- Fe4Co (space group Fmmm), uniaxial strain ε = -1% along [010]: PBE magnetic moment 2.28 μB/atom
- 4H diamond (C) (space group P63/mmc): HSE06@PBE theoretical smallest direct gap 6.615 eV [experiment: C (diamond, Fd-3m): smallest direct gap = 7.3 eV (298 K)]
- BaBrI (space group P3m1): PBE0@PBE theoretical smallest direct gap 5.732 eV [experiment: BaBrI (Pnma): optical gap = 5.35 eV (exciton peak in VUV luminescence excitation spectrum)]
- Be2Si (space group Fm-3m), -1% biaxial strain in the (001) plane: PBEsol volume 12.0 Å³/atom
- Pb2CuO2Br (space group R-3m): PBEsol formation energy -0.91 eV/atom
- Ti4NbN5 (space group R-3m), +3% uniaxial deformation along [0001], cell otherwise fixed: GFN1-xTB (tight binding) energy relative to the unstrained cell 8.355 meV/atom, uniaxial stress, positive in tension 9.193 GPa
- Fe7Ni (space group Cmmm): MACE-MPA-0 (machine-learned potential) shear modulus (Hill average) 84.86 GPa, Young's modulus (Hill average) 221.2 GPa, Poisson's ratio (Hill average) 0.303, longitudinal speed of sound in a polycrystal 6.168 km/s, transverse speed of sound in a polycrystal 3.278 km/s, elastic Debye temperature 478.8 K
- zinc blende magnesium selenide (space group F-43m): PET-MAD-S 1.6 (machine-learned potential) volume 26.4 Å³/atom